DFT results

LDA gives Li₃GaAl₂O₆ [C2/m, no. 12] a calculated widest gap in the density of states around EF of 5.136 eV and a calculated HOMO-LUMO energy gap ΔEHL of 5.136 eV.
HSE06 predicts that a neutral missing zinc atom in ordered Mg₀.₇₅Zn₀.₂₅O [Pm3̄m, no. 221] (supercell of 32 atoms) has a calculated widest gap in the density of states around EF of 3.740 eV, a calculated HOMO-LUMO energy gap ΔEHL of 0.000 eV and a largest on-site spin moment of 0.166 μ_B.
HSE06 gives Ba2AlTaO6 [P4/mmm] a calculated widest gap in the density of states around EF of 2.278 eV and a calculated HOMO-LUMO energy gap ΔEHL of 2.278 eV.
PBEsol predicts that a calcium substitutional on scandium (site 3 of 3) in ordered Sc₀.₇₅In₀.₂₅N [P2/c, no. 13] (16.7% Ca substitution) has a calculated widest gap in the density of states around EF of 1.174 eV and a calculated HOMO-LUMO energy gap ΔEHL of 0.000 eV.
In the lab, undoped Cs2AgInBr6 (Fm-3m) shows an optical gap of 2.36 eV (powder, diffuse reflectance). PBE+D3(BJ) gives a selenium substitutional on bromine in double perovskite cesium silver indium bromide [Fm3̄m, no. 225] (16.7% Se substitution) a calculated widest gap in the density of states around EF of 0.286 eV and a calculated HOMO-LUMO energy gap ΔEHL of 0.000 eV.
LDA gives CdZn2S3 [P3m1] a calculated widest gap in the density of states around EF of 1.407 eV and a calculated HOMO-LUMO energy gap ΔEHL of 1.407 eV.
HSE06@PBE gives a nitrogen substitutional on oxygen (site 3 of 4) in LaB₂O₄Cl [P1̄, no. 2] (sublattice concentration 1/16) a calculated widest gap in the density of states around EF of 4.163 eV, a calculated HOMO-LUMO energy gap ΔEHL of 2.411 eV, a net magnetic moment of the simulation cell (spin only) of 1 μ_B and a largest on-site spin moment of 0.285 μ_B.
PBEsol gives Sr6GaN5 [P63/mcm] a calculated widest gap in the density of states around EF of 0.447 eV and a calculated HOMO-LUMO energy gap ΔEHL of 0.266 eV.
Experiment gives MgZn3O4 (alloy, P63mc) a band gap of 3.83 eV (film, optical absorption). PBE predicts that Fe substituting for Zn (site 1 of 3) in MgZn3O4 [P3m1] (1 in 12) (remark: doubtful: the moment doesn't fit the electron count, so bands are partly filled on this k-mesh) has a calculated widest gap in the density of states around EF of 0.688 eV and a calculated HOMO-LUMO energy gap ΔEHL of 0.000 eV.
As measured, LiF (Fm-3m) has a band gap of 13.7 eV (single crystal, direct). PBE0@PBE predicts that rock-salt lithium fluoride has a calculated widest gap in the density of states around EF of 12.30 eV and a calculated HOMO-LUMO energy gap ΔEHL of 12.30 eV.
As measured, undoped Y2O3 (cubic, Ia-3) has a band gap of 5.6 eV. PBEsol gives a neutral Y interstitial in A-type Y2O3 [P-3m1] (30-atom cell) a calculated widest gap in the density of states around EF of 3.260 eV and a calculated HOMO-LUMO energy gap ΔEHL of 0.000 eV.
HSE06+D3(BJ) gives a phosphorus substitutional on carbon (site 6 of 6) in TiSiC₂ [P3m1, no. 156] (sublattice concentration 1/24) a calculated widest gap in the density of states around EF of 1.197 eV and a calculated HOMO-LUMO energy gap ΔEHL of 0.000 eV.